Calculated properties

## Mg2TiO4 in C2/m, on the lattice of Mg2HfO4
DFT-r2SCAN results
calculated smallest valence-to-conduction band gap at the same k-point: 2.952 eV

## TaAg2In in P2/m
DFT (LDA) results
remark: doubtful: it includes the strain energy of another functional's geometry
enthalpy of formation: 0.22 eV atom⁻¹

## AlCr$_2$B in P6$_3$/mmc, hexagonal
DFT-PBEsol results
minimum optical phonon frequency ω$_{min}$ at the Γ point (imaginary modes negative): 114.6 cm-1

## Be3CdTe4 in Cm
DFT-r2SCAN results
bulk modulus: 53 GPa

## Cs2ZnCl4 in I4/mmm
DFT-HSE06 results
remark: without LO-TO splitting
ω$_{max}$(Γ): 231 cm-1

## ZnCd2Al2Te6 in P1
DFT-PBEsol results
remark: without LO-TO splitting
ω$_{max}$(Γ): 306 cm-1

## cotunnite HfO$_2$, ε$_{biax}$ = -2.4% in the (001) plane
RS-DDH results
calculated smallest valence-to-conduction band gap at the same k-point: 5.080 eV
measured: unstrained HfO2 (monoclinic, P21/c): smallest direct gap 5.61 eV (powder, 300 K, diffuse reflectance)

## Ti$_3$TaSi$_4$ in Pm, monoclinic
SevenNet-l3i5 (machine-learned potential) results
V/N: 15.0 Å^3/atom

## ZrIr2In in Pmmm
DFT (LDA) results
enthalpy of formation: -0.59 eV atom⁻¹

## AlAuCa in P$\bar{6}$2m, hexagonal
PET-MAD-S 1.6 (machine-learned potential) results
minimum optical phonon frequency ω$_{min}$ at the Γ point (imaginary modes negative): 55.38 cm-1

## Nb$_2$PbO$_6$ in C2/m, monoclinic
MACE-MPA-0 (machine-learned potential) results
minimum optical phonon frequency ω$_{min}$ at the Γ point (imaginary modes negative): 50.80 cm-1

## Al$_3$CuNiPt in P4mm, tetragonal
DFT-PBEsol results
remark: without LO-TO splitting
ω$_{max}$(Γ): 367 cm-1

## NiNb$_2$ in Fmmm, orthorhombic
DFT-r2SCAN results
remark: without LO-TO splitting
ω$_{max}$(Γ): 233 cm-1

## Ru$_2$Ge in Fm$\bar{3}$m, cubic
DFT-PBEsol results
remark: without LO-TO splitting
ω$_{max}$(Γ): 281 cm-1

## In$_3$Pd$_2$Cu in P4/mmm, tetragonal
DFT-PBEsol results
V/N: 16.9 Å^3/atom

## Be2Zn2Te3S in Cm
DFT-HSE06 results
calculated energy band gap: 2.26 eV

## Si3Ge in C2/m
DFT (LDA) results
V/N: 20.0 Å^3/atom

## MgGeN$_2$ in I$\bar{4}$2d, tetragonal, -3.6% (110) biaxial strain, out-of-plane dimension fixed
DFT-HSE06 results
calculated smallest valence-to-conduction band gap at the same k-point: 4.508 eV
measured: MgGeN2 (Pna21): band gap 4.28 eV (film, optical transmittance)

## ordered SrZn$_{0.5}$Cd$_{1.5}$PbSi in C2, monoclinic
DFT-PBEsol results
remark: without LO-TO splitting
ω$_{max}$(Γ): 261 cm-1

## InAgAuCu in P4$_2$/mmc, tetragonal
SevenNet-0 (machine-learned potential) results
arithmetic mean of the Voigt and Reuss shear moduli: 10.88 GPa
Young's modulus (Voigt–Reuss–Hill average): 31.53 GPa
C$_{11}$: 120.2 GPa
C$_{12}$: 97.66 GPa
C$_{13}$: 93.09 GPa
C$_{33}$: 130.9 GPa

## Al$_2$GaAs$_3$ in P3m1, trigonal, ε$_{biax}$ = -1% in the (10$\bar{1}$0) plane
DFT-HSE06 results
calculated smallest valence-to-conduction band gap at the same k-point: 2.042 eV

## IrCu2Ga in P4/mmm
DFT-PBEsol results
enthalpy of formation: -0.20 eV atom⁻¹

## ordered CuBr$_{1.5}$Cl$_{0.5}$ in Pm, monoclinic
rVV10 results
V/N: 24.7 Å^3/atom

## AsP$_5$ in Cm, monoclinic
vdW-DF3-opt2 results
V/N: 20.0 Å^3/atom